{"compound": "SnPbGe4S2Te4", "space_group": "Cm", "method": "r2SCAN", "remark": "without LO-TO splitting", "highest phonon wavenumber at q = 0 (without LO–TO splitting) [cm-1]": 219}
{"compound": "Cu2HfP2", "space_group": "P-3m1", "system": "under 8 GPa", "method": "PET-MAD-S 1.6 (machine-learned potential)", "remark": "without LO-TO splitting", "highest phonon wavenumber at q = 0 (without LO–TO splitting) [cm-1]": 395}
{"compound": "Mo3Cu", "space_group": "Immm", "method": "MACE-MPA-0 (machine-learned potential)", "remark": "without LO-TO splitting", "highest phonon wavenumber at q = 0 (without LO–TO splitting) [cm-1]": 192}
{"compound": "Ag2CdS4", "space_group": "I41/a", "method": "PBEsol", "remark": "without LO-TO splitting", "highest phonon wavenumber at q = 0 (without LO–TO splitting) [cm-1]": 355}
{"compound": "wurtzite BAs", "space_group": "P63mc", "method": "r2SCAN", "remark": "without LO-TO splitting", "highest phonon wavenumber at q = 0 (without LO–TO splitting) [cm-1]": 710, "observed": "BAs (zinc blende, F-43m): highest zone-centre phonon = 697.7 cm⁻¹ (single crystal, Raman spectroscopy)"}
{"compound": "tantalum(IV) selenide", "space_group": "R-3m", "method": "HSE06+D3(BJ)", "remark": "without LO-TO splitting", "highest phonon wavenumber at q = 0 (without LO–TO splitting) [cm-1]": 290}
{"compound": "AgCd2GaO4", "space_group": "I-42m", "method": "PBEsol", "remark": "without LO-TO splitting", "highest phonon wavenumber at q = 0 (without LO–TO splitting) [cm-1]": 621}
{"compound": "BaPt2As", "space_group": "I-42d", "system": "uniaxial ε_[110] = -3%, ε⊥ = 0", "method": "PBEsol", "remark": "without LO-TO splitting", "highest phonon wavenumber at q = 0 (without LO–TO splitting) [cm-1]": 336}
{"compound": "SrPbP", "space_group": "P4/nmm", "method": "PET-MAD-S 1.6 (machine-learned potential)", "remark": "without LO-TO splitting", "highest phonon wavenumber at q = 0 (without LO–TO splitting) [cm-1]": 311}
{"compound": "Fe2PtPd", "space_group": "P4/mmm", "method": "HISS", "remark": "doubtful: it relaxed to a cell whose proportions differ from the given one's by over 8%; without LO-TO splitting", "highest phonon wavenumber at q = 0 (without LO–TO splitting) [cm-1]": 228}
{"compound": "ordered Ga0.6Al0.4P0.8As0.2", "space_group": "R3m", "method": "GFN1-xTB (tight binding)", "remark": "without LO-TO splitting", "highest phonon wavenumber at q = 0 (without LO–TO splitting) [cm-1]": 419}
{"compound": "Li3Ga", "space_group": "Fm-3m", "system": "-2.4% biaxial strain in the (110) plane", "method": "PBEsol", "remark": "without LO-TO splitting", "highest phonon wavenumber at q = 0 (without LO–TO splitting) [cm-1]": 422}
{"compound": "Na2Ga2O2SSe", "space_group": "Pm", "system": "biaxially strained by -1% in the (001) plane", "method": "PBEsol", "remark": "without LO-TO splitting", "highest phonon wavenumber at q = 0 (without LO–TO splitting) [cm-1]": 693}
{"compound": "CuAu-type copper indium disulfide", "system": "biaxially strained by -0.5% in the (001) plane", "method": "r2SCAN", "remark": "without LO-TO splitting", "highest phonon wavenumber at q = 0 (without LO–TO splitting) [cm-1]": 308, "observed": "unstrained CuInS2 (I-42d): highest zone-centre phonon = 328 cm⁻¹ (infrared spectroscopy)"}
{"compound": "ordered Zr0.5Ti0.5Te2", "space_group": "C2/m", "system": "uniaxial [100] strain of +2.4%", "method": "r2SCAN+D3(BJ)", "remark": "without LO-TO splitting", "highest phonon wavenumber at q = 0 (without LO–TO splitting) [cm-1]": 244}
{"compound": "ScAgCuCd", "space_group": "F-43m", "method": "HSE06", "remark": "without LO-TO splitting", "highest phonon wavenumber at q = 0 (without LO–TO splitting) [cm-1]": 212}